Computed values

1. antifluorite lithium selenide: MACE-MPA-0 (machine-learned potential) volume 18.5 Å³/atom; vs experiment: volume = 18.05 Å³/atom (diffraction)
2. Zn2PBr (space group P3m1), sheet, 1 layer: PBE+D3(BJ) formation energy -0.34 eV/atom
3. beta-lithium sulphate(100) surface (space group P21/c, #14), d_slab = 8.1 Å: DFT-PBEsol surface energy 0.29 J/m2
4. LiAlO2 (lithium aluminum oxide) (space group P41212, #92), (001) surface plane, d_slab = 7.8 Å: DFT-HSE06 calculated smallest direct gap 5.404 eV
5. BiSb3Se2Te4, neutral Sb on the Se site (next to 1 Bi and 5 Sb) in a sheet, 20-atom supercell: PBEsol+D3(BJ) (remark: doubtful) net spin moment of the cell 0.006 μB, largest spin moment on one atom 0.001 μB
6. Sb2Se2Te (space group R-3m, #166), atomically thin sheet, thickness of 2 layers: r²SCAN+D4 electron affinity 4.56 eV
7. ordered Co2Hf0.5Zr0.5Si2 (space group P4/mmm, #123), Ge substituting for Si (site 2 of 2), 25% Ge-doped: DFT-r2SCAN lattice constant a 3.725 Å, lattice constant c 9.676 Å, mean distance from the doped site to its 5 nearest neighbours 2.305 Å, change in volume per atom 2.006 %
8. Ru2TaScSi2 (space group Pmn21, #31), neutral Ta on the Ru site (site 1 of 2), 24-atom supercell, referenced to the pure elements: PET-OMat-S (machine-learned potential) formation energy 1.58 eV
9. PtReS2Te2 (space group Imm2, #44): DFT-PBEsol density of states within about 0.4 eV of the Fermi level 0.472 states/eV per atom
10. Sn4SeSO6 (space group R3m, #160): r²SCAN+D3(BJ) volume 16.6 Å³/atom
11. FeNi (space group R-3m), (11-20) surface, 8.8 Å film: DFT-PBE net magnetic moment 1.72 μB/atom
12. NbTa2Se2Te4 (space group Cm, #8): PBE+D3(BJ) lattice constant a 14.16 Å, lattice constant b 3.530 Å, lattice constant c 9.012 Å
13. Si2CGe(11-20) surface (space group P3m1, #156), d_slab = 6.8 Å: DFT-PBE calculated smallest direct gap 0.164 eV
14. LiScO2 (lithium scandate) (space group P41212, #92), (001) surface plane, d_slab = 4.9 Å: MACE-MPA-0 (machine-learned potential) surface energy 1.19 J/m2
15. TaC (space group P63mc), neutral Ta vacancy (site 1 of 3), 36-atom cell: DFT-PBE density of states within about 0.4 eV of the Fermi level 0.374 states/eV per atom
16. FeNiKAs2(100) surface (space group I-4m2, #119), d_slab = 3.8 Å: DFT-PBE (remark: doubtful) density of states within about 0.2 eV of the Fermi level 0.955 states/eV per atom
17. α-tungsten disilicide(001) surface, d_slab = 15.7 Å: DFT-PBEsol surface energy 2.81 J/m2
18. ordered Hf0.25Zr0.5Ti0.25O2 (space group Cmmm, #65), neutral Ti on the Zr site, 24-atom supercell, referenced to the pure elements: DFT-PBEsol (remark: doubtful) formation energy 1.12 eV
19. ordered Zr0.25Ti0.75N (space group C2/m, #12): DFT-PBEsol density of states within about 0.4 eV of the Fermi level 0.397 states/eV per atom
20. Ge2N2O (space group Cmc21, #36): DFT-r2SCAN volume 13.8 Å³/atom; vs experiment: volume = 13.68 Å³/atom (diffraction)
21. Au3IrAgPt (space group P4mm, #99): PET-MAD-S 1.6 (machine-learned potential) volume 16.6 Å³/atom
22. wurtzite gallium(III) phosphide, neutral P on the Ga site, 36-atom supercell: DFT-PBE mean outward shift of the defect site's first shell of neighbours 0.040 Å, largest shift of a host atom 0.041 Å
23. laurionite-type HPbOBr(100) surface, d_slab = 3.6 Å: DFT-PBEsol surface energy 0.30 J/m2
24. NbTaO5(100) surface (space group Pmn21, #31), d_slab = 3.9 Å: DFT-PBE calculated band gap 2.77 eV